COTi2 (R-3m) by LDA => density of states N(E) averaged over approximately E_F ± 0.2 eV 0.397 states/eV per atom, average band velocity magnitude at E_F 5.132 10⁵ m/s
antifluorite Na2O, under an applied pressure of 5 GPa by PET-OMAD-S (machine-learned potential) => directionally averaged lattice thermal conductivity κ_L at 300 K 11.90 W m-1 K-1, direction-averaged lattice contribution to the thermal conductivity at 300 K with every element isotopically pure 11.90 W m-1 K-1
Al3NP2 (P3m1) by PBEsol (remark: doubtful: the gap is so narrow that the bands may be crossed or inverted) => calculated minimum direct band gap 0.022 eV
CaCuSb (P63/mmc) by r2SCAN => average volume per atom 23.4 Å3/atom [lab value: volume 23.29 Å³/atom (diffraction)]
STeZn2 (R3m), -1% uniaxial strain parallel to [0001] by PBE+U => calculated bandgap energy 0.51 eV [lab value: unstrained ZnS0.5Te0.5 (alloy): band gap 2.36 eV]
AlH3 (R-3c), at 4.5 GPa by PBEsol => average volume per atom 7.3 Å3/atom [lab value: AlH3 (Pnnm) at ambient pressure: volume 9.52 Å³/atom (293 K, diffraction)]
CaGe2 (I4/mmm) by rSCAN => density of states N(E) averaged over approximately E_F ± 0.2 eV 0.447 states/eV per atom, average band velocity magnitude at E_F 5.933 10⁵ m/s
CdS2Zn (P-4m2), under an applied pressure of 2 GPa by Stillinger-Weber (force field) => average volume per atom 21.6 Å3/atom
zinc-blende SiGe (F-43m), +0.5% biaxial strain in the (001) plane by BLYP => reciprocal of the direction-averaged inverse hole effective mass 0.083 mₑ, strain energy 0.416 meV/atom, average in-plane stress (σ_xx + σ_yy)/2 (tensile > 0) 0.649 GPa
CN2NbTi2 (P3m1) by PBEsol => bulk modulus K 300 GPa
beta-tin Si by PBEsol => average volume per atom 15.0 Å3/atom [lab value: Si (Fd-3m): volume 20.02 Å³/atom (298 K, diffraction)]
half-Heusler CoSbTi (F-43m) by r2SCAN => reciprocal of the direction-averaged inverse hole effective mass 0.708 mₑ [lab value: hole mass 1.9 m_e (half-Heusler C1b, single crystal, heavy holes, ARPES)]
Cu3Au-type InPt3, (001) in-plane biaxial strain of -0.5% by PBEsol => resistivity ρ at 300 K 19.6 μΩ cm
B4HfTi (Pmmm) by LDA => density of states N(E) averaged over approximately E_F ± 0.4 eV 0.117 states/eV per atom, enthalpy of mixing ΔH_mix from the P6/mmm end members TiB2 and HfB2 27.37 meV/atom
AuLaSn (P63mc), in the unit cell of LaAuGe by r2SCAN+D3(BJ)-ATM (remark: doubtful) => density of states N(E) averaged over approximately E_F ± 0.2 eV 0.250 states/eV per atom
CN2Ta2Ti (P-6m2) by PET-MAD-S 1.6 (machine-learned potential) => heat of formation -1.16 eV atom⁻¹
Ag (Fm-3m) by rSCAN => density of states N(E) averaged over approximately E_F ± 0.4 eV 0.264 states/eV per atom
HfN3Ti2 (I4/mmm) by LDA => average volume per atom 9.9 Å3/atom
hexagonal B2V, +1.5% uniaxial strain parallel to [11-20] by r2SCAN => resistivity ρ at 300 K 8.4 μΩ cm [lab value: unstrained B2V (AlB2 type, P6/mmm): resistivity 16 μΩ cm (293 K)]
pyrite-type RuS2 by PET-OMAD-S (machine-learned potential) => heat of formation -0.71 eV atom⁻¹ [lab value: formation enthalpy -47 kcal/mol, or -0.679 eV/atom (298 K)]
layered LiCoO2 (R-3m) by PBEsol (remark: doubtful) => calculated bandgap energy 1.09 eV
rock-salt AgBr by PBEsol => polycrystalline Poisson's ratio ν (Hill average) 0.406, polycrystalline longitudinal sound velocity 3.119 km s⁻¹, transverse sound velocity v_t of the polycrystalline aggregate 1.238 km s⁻¹, Debye characteristic temperature from elastic data 147.2 K [lab value: Poisson's ratio 0.399, longitudinal speed of sound 2.9 km/s, Debye temperature 145 K (single crystal)]
rutile-type O2Os, under an applied pressure of 15 GPa by PBEsol => average volume per atom 10.1 Å3/atom [lab value: O2Os (P42/mnm) at ambient pressure: volume 10.75 Å³/atom (diffraction)]
antifluorite Rb2Se, (001) in-plane biaxial strain of -2.25% by LDA => calculated minimum direct band gap 2.049 eV